PET-MAD-S 1.6+D3(BJ) (machine-learned potential) run on K2NaAlAs2 (Ibam) finished: volume = 26.2 Å³/atom
DFT (LDA) run on NdAlGe (I4_1md) finished: volume = 21.1 Å³/atom
DFT-PBEsol run on ScCoSi (Pnma), -2.25% uniaxial deformation along [100] finished: volume = 14.0 Å³/atom
GFN1-xTB (tight binding) run on Nb2S5 (I4/mmm) finished: volume = 32.5 Å³/atom
DFT-r2SCAN run on Hf3ZrO8 (Amm2) finished: volume = 11.0 Å³/atom
DFT-r2SCAN run on Ba3BPO3 (P6_3/mmc), (0001) biaxial strain, ε = -1% finished: volume = 22.2 Å³/atom; vs expt.: unstrained Ba3BPO3 (P63/mmc): volume 22.13 Å³/atom (diffraction)
DFT-PBE run on GaAlPSb (R3m) finished: volume = 25.1 Å³/atom
DFT-PBE run on PdNi9Al2 (P4/mmm) finished: volume = 11.5 Å³/atom
DFT-PBE run on CoPtNi2Si4 (P2_1/m), (001) biaxial strain, ε = -0.8% finished: volume = 12.8 Å³/atom
DFT-PBEsol run on GeSi9C2 (Pm), -1% uniaxial deformation along [100] finished: volume = 16.2 Å³/atom
rSCAN run on Al4P3As (I-42m), (001) biaxial strain, ε = +1% finished: volume = 21.3 Å³/atom
MACE-MPA-0 (machine-learned potential) run on Hf5C4N (R-3m), (0001) biaxial strain, ε = +2.4% finished: volume = 12.8 Å³/atom
rev-vdW-DF2 run on 1T-RhTe2 (P-3m1) finished: volume = 24.1 Å³/atom; vs expt.: RhTe2 (Pa-3): volume 22.27 Å³/atom (diffraction)
PET-OMat-S (machine-learned potential) run on Pd5IrGeSi2 (Amm2) finished: volume = 14.9 Å³/atom
DFT-PBEsol run on Ni3Fe (Pmmn) finished: volume = 10.6 Å³/atom; vs expt.: Ni3Fe (Pm-3m): volume 11.14 Å³/atom (diffraction)
MACE-MPA-0 (machine-learned potential) run on Hf2SnSiO8 (Immm) finished: volume = 11.4 Å³/atom
PET-OMat-S (machine-learned potential) run on MgCdHgSe3 (P3m1) finished: volume = 29.2 Å³/atom
DFT (LDA) run on WS2 (P6_3/mmc), (0001) biaxial strain, ε = +2% finished: volume = 17.7 Å³/atom; vs expt.: unstrained WS2 (P63/mmc): volume 17.68 Å³/atom (diffraction)
DFT-r2SCAN run on GeC3O8 (C2), +2% uniaxial strain along [100] finished: volume = 9.0 Å³/atom
PET-OMAD-S (machine-learned potential) run on ZrTeO5 (Amm2) finished: volume = 15.1 Å³/atom
DFT-r2SCAN run on HfGe2SiO8 (Imm2), 4 GPa finished: volume = 9.6 Å³/atom
PET-MAD-S 1.6 (machine-learned potential) run on In2AlN2Sb (Imm2) finished: volume = 18.8 Å³/atom
DFT-PBEsol run on MgCdZnO3 (Cm), +2% uniaxial strain along [001] finished: volume = 13.2 Å³/atom
SevenNet-0 (machine-learned potential) run on Al4NbC4 (P-3m1) finished: volume = 11.6 Å³/atom